Q: What does DFT (r2SCAN) give for NbZn₂Ga [No. 123]?
A: The bulk elastic modulus is 140 GPa.

Task: estimate the hybrid DFT (HSE06) result for LiScTi₂O₆ [No. 26].
Answer: calculated smallest direct band-gap energy E_g,dir 4.95 eV

Task: estimate the Boltzmann equation in r2SCAN+U result for Cr5O12 [R-3] (temperature: 300) (remark: without scattering by spins).
Answer: r2SCAN+U BTE lattice thermal conductivity κ_lat at 300 K, averaged over x, y and z 1.21 W m⁻¹ K⁻¹, lowest directional κ_L at 300 K (r2SCAN+U, phonon BTE) 1.20 W m⁻¹ K⁻¹ and lattice thermal conductivity anisotropy κ_max/κ_min at 300 K (r2SCAN+U, BTE) 1.02

Task: estimate the isotropic Eliashberg theory in r2SCAN result for AgGaAl [No. 216] (spin-orbit: if heavy).
Answer: T_c (isotropic Migdal–Eliashberg) 2.3 K

Task: estimate the DFT (r2SCAN) result for CoFe2Te3 [Imm2].
Answer: modulus of rigidity 15 GPa and E 41 GPa

Q: What does DFT (r2SCAN) give for PbLaY₃Ge₃O₁₃ [No. 173]?
A: The calculated bandgap is 4.54 eV.

Task: estimate the DFT (r2SCAN) result for NaSr₃Bi₃WO₁₂ [No. 1].
Answer: formation energy from the elements -2.12 eV atom⁻¹

Q: What does DFT (r2SCAN) give for La₂Lu₅Pd₄ [No. 139]?
A: The calculated density is 9.99 g/cc, the signed distance to the hull of all other phases (positive above) is 35 meV per atom, the cohesive energy is 4.84 eV atom⁻¹ and the density of states at the Fermi level is 0.74 per eV per atom.

Experiment gives ZnSb2O4 (P42/mbc) a volume of 15.28 Å³/atom (diffraction).
Q: What does DFT (r2SCAN) give for ZnSb₂O₄ [No. 135]?
A: The volume is 15.6 Å^3/atom.

Q: What does DFT (r2SCAN) give for Mn₆AlSi [No. 123]?
A: The calculated density is 6.30 g/cc, the signed distance to the hull of all other phases (positive above) is 1 meV per atom, the cohesive energy is 3.69 eV atom⁻¹ and the density of states at the Fermi level is 0.55 per eV per atom.

Task: estimate the DFT (r2SCAN) result for Na₆LaBi₃ [No. 166] (temperature: 300).
Answer: c-axis lattice thermal conductivity at 300 K from the Boltzmann transport equation with r2SCAN 0.55 W m⁻¹ K⁻¹

Task: estimate the DFT (r2SCAN) result for LiGa₂ [No. 166].
Answer: formation energy from the elements -0.19 eV atom⁻¹

Measurements on InGa3N4 (alloy, P63mc) find a band gap of 2.55 eV (film, 105 nm, 295 K, optical transmission).
Task: estimate the DD-r2SCANH with spin-orbit coupling result for famatinite-type InGa₃N₄.
Answer: calculated bandgap 2.45 eV

Q: What does Meep, on r2SCAN with the gap of HSE06 give for InBr [No. 63]?
A: The extinction ratio of the wire-grid polariser at a wavelength of 193 nm is 13.1 dB and the wire-grid polarizer transmittance at 193 nm is 25 %.

Task: estimate the r2SCAN with the gap of HSE06, with independent particles result for Pt₅P₅HS₅Cl₂ [No. 9] (gap: HSE06).
Answer: thickness for OD 3 at 193 nm 70 nm, film refractive index at 193 nm 2.08 and extinction coefficient k of the film at 193 nm 1.51

Q: What does r2SCAN+rVV10 give for LuOBr [No. 129]?
A: The calculated density is 7.74 g/cc and the cohesive energy is 6.15 eV atom⁻¹.